[PBEsol] TiZr₂HfO₈ in #111, neutral interstitial Zr, 24-atom cell: calculated largest energy gap near the Fermi level = 2.226 eV, calculated HOMO-LUMO gap = 0.643 eV
[HSE06+D3(BJ)] In₂BiSbTe₆ in #8, Se atom occupying a Te lattice site (site 6 of 6), 1 in 18: calculated largest energy gap near the Fermi level = 0.400 eV, calculated HOMO-LUMO gap = 0.400 eV
[HSE06] Mn3WO6 in R-3 (remark: not the ground state): calculated largest energy gap near the Fermi level = 2.436 eV, calculated HOMO-LUMO gap = 2.436 eV, largest local spin magnetic moment μ_spin = 4.563 Bohr magnetons [expt.: Mn3WO6 (Ni3TeO6-type, R3): ordered moment 4.4 μB (for Mn, 5 K, neutron powder diffraction)]
[HSE06] TiFeTe in F-43m, neutral Te-on-Ti antisite, 48-atom cell: calculated largest energy gap near the Fermi level = 1.047 eV, calculated HOMO-LUMO gap = 1.047 eV
[r²SCAN] Nb3Sb2Te5 in I-43m, Pb substituting for Sb, 1 in 8: calculated largest energy gap near the Fermi level = 0.748 eV, calculated HOMO-LUMO gap = 0.000 eV
[rVV10] CrF₅ in #15, neutral vacancy on the F sublattice (site 3 of 3), 36-atom cell: calculated largest energy gap near the Fermi level = 1.313 eV, calculated HOMO-LUMO gap = 0.000 eV
[PBEsol] monoclinic Sr₂SiO₄, H atom occupying an O lattice site (site 3 of 4), 1 in 16: calculated largest energy gap near the Fermi level = 3.331 eV, calculated HOMO-LUMO gap = 0.701 eV
[r2SCANh] NbCa₂N₃ in #36, C atom occupying a N lattice site (5-fold site), 16.7% C: calculated largest energy gap near the Fermi level = 1.470 eV, calculated HOMO-LUMO gap = 1.293 eV, net μ_spin per cell = 1 Bohr magnetons, largest local spin magnetic moment μ_spin = 0.487 Bohr magnetons
[HSE06] Ga₂S₃ in #109, Ge atom occupying a Ga lattice site, 6.25% Ge: calculated largest energy gap near the Fermi level = 1.588 eV, calculated HOMO-LUMO gap = 0.999 eV, net μ_spin per cell = 1 Bohr magnetons, largest local spin magnetic moment μ_spin = 0.197 Bohr magnetons [expt.: undoped Ga2S3 (Cc): band gap 2.8 eV]
[DD-r2SCANH] Sr2PbO4-type SnCd₂O₄: calculated largest energy gap near the Fermi level = 2.850 eV, calculated HOMO-LUMO gap = 2.850 eV
[HSE06] Al₂Ga₃PAs₄ in #1, Te atom occupying an As lattice site (site 4 of 4), 1 in 12: calculated largest energy gap near the Fermi level = 1.910 eV, calculated HOMO-LUMO gap = 0.000 eV
[HSE06+D3(BJ)] Zr2Sn3S5Se5 in P3m1, Cl substituting for S (site 3 of 5), 1 in 15 (remark: doubtful): calculated largest energy gap near the Fermi level = 0.759 eV, net μ_spin per cell = 0.500 Bohr magnetons, largest local spin magnetic moment μ_spin = 0.099 Bohr magnetons
[GAM] InGaSe2 in P-6m2: calculated largest energy gap near the Fermi level = 0.618 eV, calculated HOMO-LUMO gap = 0.618 eV
[MS1] TaLa₂KO₆ in #146: calculated largest energy gap near the Fermi level = 4.084 eV, calculated HOMO-LUMO gap = 4.084 eV
[HSE06] NiBa₃N₂O in #123, As atom occupying an O lattice site, 1 in 4: calculated largest energy gap near the Fermi level = 1.277 eV, calculated HOMO-LUMO gap = 0.000 eV, net μ_spin per cell = 7 Bohr magnetons, largest local spin magnetic moment μ_spin = 1.212 Bohr magnetons
[r²SCAN] Ga₃InAs₄ in #6: calculated largest energy gap near the Fermi level = 0.436 eV, calculated HOMO-LUMO gap = 0.436 eV [expt.: In0.25Ga0.75As (alloy, F-43m): band gap 1.18 eV (film, strained on GaAs, optical measurement)]
[HSE06] thortveitite-type In2Ge2O7 in C2/m, C substituting for O (site 2 of 3), 7.14% C: calculated largest energy gap near the Fermi level = 2.084 eV, calculated HOMO-LUMO gap = 2.084 eV, net μ_spin per cell = 2 Bohr magnetons, largest local spin magnetic moment μ_spin = 1.027 Bohr magnetons [expt.: undoped In2Ge2O7 (C2/m): band gap 4.43 eV]
[HSE06] β-Si₃N₄, Nb atom occupying a Si lattice site, 16.7% Nb: calculated largest energy gap near the Fermi level = 1.445 eV, calculated HOMO-LUMO gap = 0.000 eV [expt.: undoped Si3N4 (amorphous): band gap 5.0 eV (stoichiometric)]
[PBEsol] YFrPo₂ in #194: calculated largest energy gap near the Fermi level = 0.971 eV, calculated HOMO-LUMO gap = 0.971 eV
[r²SCAN] HfLa₂CaO₆ in #14: calculated largest energy gap near the Fermi level = 4.974 eV, calculated HOMO-LUMO gap = 4.974 eV
[r2SCAN+rVV10] orthorhombic ZnCu₂GeS₄: calculated largest energy gap near the Fermi level = 0.886 eV, calculated HOMO-LUMO gap = 0.886 eV [expt.: band gap 2.04 eV (orthorhombic)]
[HSE06] Mo₄S₃Se₂Te₃ in #6, neutral vacancy on the Mo sublattice (next to 4 S and 2 Te), 24-atom cell: calculated largest energy gap near the Fermi level = 0.377 eV, calculated HOMO-LUMO gap = 0.377 eV
[HISS] Zr₂N₂O in #139, neutral interstitial Zr, 25-atom cell: calculated largest energy gap near the Fermi level = 2.142 eV, calculated HOMO-LUMO gap = 0.000 eV, net μ_spin per cell = 2 Bohr magnetons, largest local spin magnetic moment μ_spin = 0.568 Bohr magnetons
[r²SCAN] TaNa₃S₄ in #121, vanadium atom occupying a Ta lattice site, 1 in 5: calculated largest energy gap near the Fermi level = 2.244 eV, calculated HOMO-LUMO gap = 2.244 eV
[HSE06] AgBaTeF in #129, Cd atom occupying an Ag lattice site, 12.5% Cd (remark: doubtful: a missing or small moment may come from starting with too little spin, or none): calculated largest energy gap near the Fermi level = 1.869 eV
[HSE06+D3(BJ)] Sn₂ZrS₂Se₄ in #156, Bi atom occupying a Sn lattice site (next to 3 S and 3 Se), 1 in 8 (remark: doubtful): calculated largest energy gap near the Fermi level = 0.463 eV, net μ_spin per cell = 0.500 Bohr magnetons, largest local spin magnetic moment μ_spin = 0.053 Bohr magnetons
[r2SCAN+D4] Cu₃LaS₃ in #148: calculated largest energy gap near the Fermi level = 1.407 eV, calculated HOMO-LUMO gap = 1.407 eV
[HSE06] high-pressure clinoenstatite (MgSiO₃) in #15, C atom occupying a Si lattice site, 1 in 8: calculated largest energy gap near the Fermi level = 6.716 eV, calculated HOMO-LUMO gap = 6.716 eV [expt.: undoped MgSiO3 (enstatite, Pbca): band gap 8.8 eV (300 K, normal-incidence specular reflectance)]
[PBEsol] zinc-blende ZnS, Cl atom occupying a S lattice site, 1 in 16: calculated largest energy gap near the Fermi level = 1.946 eV, calculated HOMO-LUMO gap = 0.000 eV [expt.: undoped ZnS (β, F-43m): band gap 3.6 eV (0 K)]
[DD-RSH-CAM] YCaNaF₆ in #143: calculated largest energy gap near the Fermi level = 13.51 eV, calculated HOMO-LUMO gap = 13.51 eV
[HISS] Cu₃Gd₃Sb₄ in #220 (remark: doubtful): calculated largest energy gap near the Fermi level = 0.533 eV, calculated HOMO-LUMO gap = 0.533 eV
[SCAN+rVV10] weberite-type Ca₂Sb₂O₇, P atom occupying an O lattice site (2-fold site), 1 in 28: calculated largest energy gap near the Fermi level = 0.980 eV, calculated HOMO-LUMO gap = 0.980 eV [expt.: undoped Ca2Sb2O7 (weberite, Imma): band gap 3.9 eV]